Calculated properties

We ran HSE06 on TaSb3O8 (Pc) and found that its calculated energy gap is 3.51 eV.
We ran HSEsol on AgSmO2 (R-3m) (remark: 4f levels left out) and found that its calculated energy gap is 3.93 eV.
When ZnIn2Te4 (I-4) is calculated with HSE06, the calculated energy gap is 1.69 eV. Experimentally, it has a band gap of 1.4 eV (roughly, a direct gap, at an unstated temperature, by optical absorption).
We ran HSE06 on stannite Cu2ZnGeS4 (I-42m) and found that its calculated energy gap is 1.67 eV. In the lab, it shows a band gap of 2.25 eV (stannite, 300 K, direct).
We ran HSE06 on Ag3KTe2 (C2/m) and found that its calculated energy gap is 0.89 eV.
When Nb2ZrMgO8 (P2) is calculated with HSE06, the calculated energy gap is 4.87 eV.
We ran HSE06 on Bi2TmO4Cl (P4/mmm) (remark: 4f levels left out) and found that its calculated energy gap is 2.44 eV.
We ran HSE06+D3 on Sc2Ba3O5Cl2 (I4/mmm) and found that its calculated energy gap is 5.20 eV.
We ran G0W0 with spin-orbit coupling on Ga4Sb3As (I-42m) and found that its calculated energy gap is 0.65 eV. Measurements on GaAs0.25Sb0.75 (alloy, F-43m) find a band gap of 0.68 eV (polycrystal, 300 K, optical).
We ran r2SCAN+rVV10 on ScGaO3 (Pna21) and found that its calculated energy gap is 4.27 eV.
We ran HSE06 on TcAl2Cl6 (Fm-3m) and found that its calculated energy gap is 2.12 eV.
We ran HSE06 with spin-orbit coupling on InCuGeSe4 (I-4) and found that its calculated energy gap is 1.63 eV. In the lab, InCuGeSe4 (tetragonal) shows a band gap of 1.23 eV.
When Mg2Zn3Te5 (C2) is calculated with DD-r2SCANH with spin-orbit coupling, the calculated energy gap is 2.79 eV.
We ran G0W0 with spin-orbit coupling on Sr2ScSbO6 (P21/c) and found that its calculated energy gap is 6.57 eV.
When TiO2-II (Pbcn) is calculated with HSE06, the calculated energy gap is 4.24 eV. In the lab, TiO2 (Pbcn) shows an optical gap of 3.18 eV (nanostructure, roughly, taken as an indirect gap, at an unstated temperature, by EELS and diffuse reflectance, on a nanocrystalline powder).
When Heusler InAu2Er is calculated with r2SCAN (remark: 4f levels left out), the calculated energy gap is 0.00 eV.
We ran DD-r2SCANH with spin-orbit coupling on NbAgK2S4 (Fddd) and found that its calculated energy gap is 3.96 eV.
We ran HSE06 on CuBa2O2I (P21/m) and found that its calculated energy gap is 3.96 eV.
We ran optB86b-vdW on 1T-ZrSe2 (P-3m1) and found that its calculated energy gap is 0.18 eV. In experiments on it, the optical gap is 1.2 eV (nominal composition, actually Se-deficient, optical measurements).
When LiSiB (F-43m) is calculated with TASK, the calculated energy gap is 0.38 eV.
We ran HSE06 on Dy2PbTe4 (P2/m) (remark: 4f levels left out) and found that its calculated energy gap is 1.71 eV.
When HfTiZnN (Cmcm) is calculated with r2SCAN, the calculated energy gap is 0.00 eV.
When pyrochlore neodymium zirconate is calculated with HSE06 (remark: 4f levels left out), the calculated energy gap is 5.12 eV.
When SnPbCa2Te4 (R-3m) is calculated with r2SCAN+rVV10, the calculated energy gap is 1.54 eV.